First-principles data

Compound, Space group, System, Theory, Remark, Result, observed
Ba-Ni compound BaNi₃, No. 166, -, DFT-PBEsol, -, cell volume per atom 18.7 Å³/atom, -
InGa₂P₂Bi, No. 8, -, PET-OMAD-S (machine-learned potential), without LO-TO splitting, highest Γ-point phonon frequency 350 cm⁻¹, -
Mg2Sn2Se3Te, Cm, -, DFT-PBEsol, doubtful, direction-averaged optical dielectric constant 18.41; directionally averaged long-wavelength refractive index 4.291, -
Ra₂YSbO₆, No. 225, -, PET-MAD-S 1.6 (machine-learned potential), -, cell volume per atom 15.8 Å³/atom, -
GeSi₃, No. 115, strained +1.5% in shear between [100] and [001], DFT (r2SCAN), -, calculated band gap 0.49 eV, -
Sc2TiN3, I4/mmm, -, hybrid DFT (HSE06), -, D(E) averaged from about 0.2 eV below to about 0.2 eV above EF 0.180 states/eV per atom; G_Hill 184.7 GPa; polycrystalline Young's modulus (Hill) 441.0 GPa; elastic stiffness c11 482.6 GPa; elastic stiffness c12 112.8 GPa; elastic stiffness c13 122.7 GPa, -
barium strontium oxide Ba₃SrO₃, No. 160, -, DFT-PBEsol, -, cell volume per atom 29.3 Å³/atom, -
Ag-Mg-Ga compound AgMg₂Ga, No. 160, -, DFT (r2SCAN), -, mean carrier speed at the Fermi energy 8.919 10⁵ m/s, -
Hf₃NbCN₃, No. 156, -, DFT-PBEsol, -, ρ(300 K) 38.8 μΩ-cm, -
AgInSTe, No. 24, -, SevenNet-0 (machine-learned potential), -, elastic-constant Debye temperature TD 144.1 K, -
2H-SiC, P63mc, "+1.6% uniaxial strain along [1-100], other dimensions held", SCAN, -, strain energy per atom 4.263 meV atom⁻¹; axial stress under uniaxial loading (tensile positive) 8.288 GPa, -
InGaAl2P2Sb2, Pm, -, hybrid DFT (HSE06), -, calculated density 4.372 g/cm3; mean nearest-neighbour distance 2.472 Å; unit cell dimension a 6.842 Å; b 4.183 Å; c 7.219 Å; lattice angle β of the conventional cell 90.16 deg, -
lithium niobium oxide Li₃NbO₄, No. 139, -, B3PW91, -, cell volume per atom 9.0 Å³/atom, "Li3NbO4 (C2/m): volume 9.39 Å³/atom (20 K, diffraction)"
Ag2BiGaTe4, I-4, -, DFT-PBEsol, -, lowest optical phonon frequency at Γ (imaginary shown as negative) 23.05 cm⁻¹, -
cesium gallium chloride CsGaCl₃, No. 2, -, DFT-PBEsol, -, G_Hill 2.96 GPa; polycrystalline Young's modulus (Hill) 7.88 GPa; Poisson's ratio from the Hill-averaged bulk and shear moduli 0.332; isotropic aggregate VP 1.974 km/s; transverse sound velocity vt of the polycrystalline aggregate 0.990 km/s; elastic-constant Debye temperature TD 102.0 K, -
indium sulfide InS, No. 58, -, DFT-PBEsol, without LO-TO splitting, highest Γ-point phonon frequency 319 cm⁻¹, "highest zone-centre phonon 317.6 cm⁻¹ (single crystal, 300 K, Raman scattering)"